First-principles data

Co7Al (space group Fm-3m) by LDA -> net magnetic moment μ 1.11 μB per atom
La3TiAl2O9 (space group P-3m1) by r²SCAN -> net magnetic moment μ 0.07 μB per atom
Ir4Co5Ni (space group P-6m2) by r²SCAN -> net magnetic moment μ 1.11 μB per atom
RbMnSb (space group P4/nmm) by HSE06 -> net magnetic moment μ 0.00 μB per atom
KTiTe2 (space group R3m) by r2SCAN+SOC -> net magnetic moment μ 0.25 μB per atom
GdAG (Gd3Al5O12), in the Gd3Ga5O12 lattice by mTASK -> net magnetic moment μ 1.05 μB per atom
C4H12Br4FeAs (space group F-43m), [001]–[110] shear strain: +1.5% by rVV10 -> net magnetic moment μ 0.23 μB per atom
UCu2Si2 (space group P4/nmm) by r²SCAN -> net magnetic moment μ 0.47 μB per atom; vs observed: UCu2Si2 (I4/mmm): saturation moment per atom 0.35 μB (single crystal, 2 K, magnetisation)
Pt2PdNi3 (space group P2/m) by LDA -> net magnetic moment μ 0.48 μB per atom
RbPrS2 (space group R-3m), biaxial ε_∥ = +0.75%, (0001) plane by PBEsol+U+SOC -> net magnetic moment μ 0.48 μB per atom
Mn2STe (space group Pmc21), in the Mg2STe lattice by PBEsol -> net magnetic moment μ 2.49 μB per atom
SrFeSb2O6 (space group R3), in the CaFeSb2O6 lattice by PBEsol -> net magnetic moment μ 0.40 μB per atom